When ordered Sn<sub>0.25</sub>Si<sub>0.25</sub>Ge<sub>0.5</sub> (space group Pm, #6) is calculated with PBEsol, the calculated electronic band gap is 0.00 eV.
When Mg<sub>3</sub>Cd<sub>2</sub>BeZn<sub>2</sub>S<sub>8</sub> (space group Cmm2, #35) is calculated with HSE06@PBE, the calculated electronic band gap is 3.43 eV.
We ran MACE-MPA-0 (machine-learned potential) on the (100) surface of Sr4CuCoN4 (space group C2/m) (18.6 Å film) and found that its E<sub>surf</sub> is 0.58 J/m².
We ran PBE on B<sub>4</sub>AlSb<sub>2</sub>As<sub>3</sub> (space group Imm2, #44) and found that its formation enthalpy is 0.20 eV/atom.
We ran AM05 on a (10-10)-oriented surface of 2H-aluminium phosphide (16.8 Å film) and found that its ionization energy is 5.58 eV.
When a neutral N interstitial in ThGa (space group Pnma) (32-atom cell) is calculated with r2SCAN, the average DOS within approximately ±0.4 eV of the Fermi level is 0.757 states/eV per atom.
As measured, CdO (Fm-3m) has a = 4.695 Å (rock salt, X-ray diffraction) and a density of 8150 kg/m³ (cubic, 298 K). When cadmium(II) oxide (space group Fm-3m, #225) is calculated with PBE, the lattice parameter a is 4.783 Å, the density is 7.796 g/cm³, the average nearest-neighbor distance is 2.391 Å and the average bond length from Cd to its 6 closest atoms is 2.391 Å.
When the neutral V<sub>Sn</sub> defect in tetragonal rutile stannic oxide (24-atom cell) is calculated with HSE06, the calculated energy gap between occupied and unoccupied states is 0.000 eV, the total spin moment per cell is 4 μB and the maximum atom-resolved spin moment is 0.611 μB.